Computed values

| Crystal | Symmetry | Case | Method | Remark | Result | experimental value |
|---|---|---|---|---|---|---|
| CdZn6S7 | #5 | neutral Cu interstitial (Cu_i), 28-atom host supercell | r²SCAN | - | theoretical widest gap near the Fermi level 2.025 eV; theoretical gap between filled and empty levels 0.000 eV | - |
| calciotantite (CaTa4O11) | - | Nb at the Ta position (NbTa) (site 2 of 2), sublattice concentration 1/8 | HSE | - | theoretical widest gap near the Fermi level 4.933 eV; theoretical gap between filled and empty levels 4.933 eV | undoped CaTa4O11 (P6322): band gap 4.5 eV (optical transmission) |
| CuHgF5 | #12 | Ag at the Hg position (AgHg), sublattice concentration 1/4 | r²SCAN+D3(BJ)-ATM | - | theoretical widest gap near the Fermi level 0.614 eV; theoretical gap between filled and empty levels 0.614 eV | - |
| CaSb2S4 | #1 | - | GGA-PBEsol | - | theoretical widest gap near the Fermi level 1.188 eV; theoretical gap between filled and empty levels 1.188 eV | - |
| ordered Mg0.375Zn0.625Se0.5Te0.5 | #6 | - | DD-RSH-CAM | - | theoretical widest gap near the Fermi level 2.497 eV; theoretical gap between filled and empty levels 2.497 eV | - |
| KCdCO3F | #188 | neutral F vacancy defect (VF), 42-atom host supercell | GW (G0W0 from HSE06) | - | theoretical widest gap near the Fermi level 2.607 eV; theoretical gap between filled and empty levels 2.435 eV | undoped KCdCO3F (P-6m2): optical gap 5.46 eV (powder, UV-vis diffuse reflectance) |
| wolframite-type iron orthovanadate | #13 | neutral interstitial O (O_i), 24-atom host supercell | PBE0 | not the ground state | theoretical widest gap near the Fermi level 3.200 eV; theoretical gap between filled and empty levels 3.200 eV; net spin moment of the cell 20 μB; largest spin moment on one atom 4.083 μB | undoped FeVO4 (P-1): optical gap 2.1 eV |
| NaPbIrH6 | F-43m | - | HISS | - | theoretical widest gap near the Fermi level 3.329 eV; theoretical gap between filled and empty levels 3.329 eV | - |
| Cu2MnSiS4 | Pmn21 | Te substituting for S (site 2 of 3), 1 in 16 | DFT-LDA | - | theoretical widest gap near the Fermi level 0.610 eV; theoretical gap between filled and empty levels 0.610 eV | - |
| β-indium(II) selenide | - | Mn at the In position (MnIn), sublattice concentration 1/16 | HSE06+D3(BJ) | - | theoretical widest gap near the Fermi level 0.682 eV; theoretical gap between filled and empty levels 0.126 eV; net spin moment of the cell 4 μB; largest spin moment on one atom 4.337 μB | undoped InSe (P63/mmc): band gap 1.34 eV (single crystal, 17 K, optical absorption edge) |
| ordered Cd0.25Hg0.25Zn0.5Te | #25 | Al at the Zn position (AlZn), sublattice concentration 1/8 | rev-vdW-DF2 | - | theoretical widest gap near the Fermi level 0.274 eV; theoretical gap between filled and empty levels 0.000 eV | - |
| In3PAsSb | #25 | neutral antisite As on the P sublattice (AsP) (site 2 of 2), 24-atom host supercell | r²SCAN0 | - | theoretical widest gap near the Fermi level 1.030 eV; theoretical gap between filled and empty levels 1.030 eV | - |
| zinc silicon nitride (ZnSiN2) | #160 | neutral interstitial Si (Si_i), 28-atom host supercell | HSE06+D3(BJ) | - | theoretical widest gap near the Fermi level 2.284 eV; theoretical gap between filled and empty levels 2.284 eV | - |
| GaAl2P2Sb | #119 | Sn at the Al position (SnAl), sublattice concentration 1/10 | HSE | - | theoretical widest gap near the Fermi level 1.203 eV; theoretical gap between filled and empty levels 0.000 eV | - |
| chalcopyrite cadmium silicon diarsenide | #122 | - | DFT-LDA | - | theoretical widest gap near the Fermi level 0.653 eV; theoretical gap between filled and empty levels 0.653 eV | band gap 1.55 eV (chalcopyrite, 298 K, direct) |
| HfGe3Si2N8 | C2/m | neutral Hf-on-Si antisite, 28-atom cell | HSE | - | theoretical widest gap near the Fermi level 1.834 eV; theoretical gap between filled and empty levels 1.834 eV | - |
| alpha-SrCN2 | Pnma | Se substituting for N (site 1 of 2), 1 in 16 | r²SCAN | - | theoretical widest gap near the Fermi level 1.399 eV; theoretical gap between filled and empty levels 1.399 eV | - |
| Ba2LaFeO6 | #225 | - | HSE | not the ground state | theoretical widest gap near the Fermi level 2.153 eV; theoretical gap between filled and empty levels 2.153 eV; largest spin moment on one atom 2.846 μB | - |
| Cd4S3Se | P-4m2 | - | evGW0@r²SCAN | - | theoretical widest gap near the Fermi level 1.683 eV; theoretical gap between filled and empty levels 1.683 eV | - |
| TlCu2InCl6 | #148 | Sn at the In position (SnIn), sublattice concentration 1/4 | HSE | - | theoretical widest gap near the Fermi level 1.797 eV; theoretical gap between filled and empty levels 0.000 eV | - |
| FrAsTeO6 | #149 | neutral O vacancy defect (VO), 27-atom host supercell | r²SCAN | - | theoretical widest gap near the Fermi level 2.877 eV; theoretical gap between filled and empty levels 2.877 eV | - |
| Be3ZnTe4 | #215 | Sb at the Te position (SbTe), sublattice concentration 1/32 | OFR2 | - | theoretical widest gap near the Fermi level 1.839 eV; theoretical gap between filled and empty levels 0.000 eV | - |
| Cd3Zn3S4Te2 | P3m1 | In substituting for Zn (site 3 of 3), 1 in 12 | HSE | - | theoretical widest gap near the Fermi level 1.178 eV; theoretical gap between filled and empty levels 0.000 eV | - |
| YScIn2N4 | #11 | neutral interstitial Y (Y_i), 32-atom host supercell | MS-PBEl | - | theoretical widest gap near the Fermi level 0.913 eV; theoretical gap between filled and empty levels 0.000 eV | - |
| YSc2Ga3N6 | #12 | Ge at the Ga position (GeGa) (site 1 of 2), sublattice concentration 1/9 | GAM | - | theoretical widest gap near the Fermi level 1.290 eV; theoretical gap between filled and empty levels 0.000 eV | - |
| ordered In0.125Al0.875As | #25 | neutral As vacancy defect (VAs) (site 2 of 6), 32-atom host supercell | B3PW91 | doubtful | theoretical widest gap near the Fermi level 0.701 eV; net spin moment of the cell 1 μB | - |
| InGa3Al2As6 | #1 | Sn at the As position (SnAs) (site 6 of 6), sublattice concentration 1/12 | HSE | - | theoretical widest gap near the Fermi level 0.300 eV; theoretical gap between filled and empty levels 0.000 eV | - |
| Zn2Si3O8 | #12 | neutral antisite Si on the Zn sublattice (SiZn), 26-atom host supercell | HSE12s | - | theoretical widest gap near the Fermi level 2.895 eV; theoretical gap between filled and empty levels 2.862 eV | - |
| ordered Mg0.125Zn0.875O | #160 | - | PBEsol+U | - | theoretical widest gap near the Fermi level 0.979 eV; theoretical gap between filled and empty levels 0.979 eV | - |
| In2Ga4AlSb7 | #44 | - | HSE | - | theoretical widest gap near the Fermi level 0.630 eV; theoretical gap between filled and empty levels 0.630 eV | - |
| HfTi2SiO8 | #44 | neutral antisite Si on the Ti sublattice (SiTi) (site 1 of 2), 48-atom host supercell | DD-r²SCANH | - | theoretical widest gap near the Fermi level 3.727 eV; theoretical gap between filled and empty levels 3.727 eV | - |
| ordered Mg0.4Cd0.6S0.2Te0.8 | #8 | - | HSE | - | theoretical widest gap near the Fermi level 1.772 eV; theoretical gap between filled and empty levels 1.772 eV | - |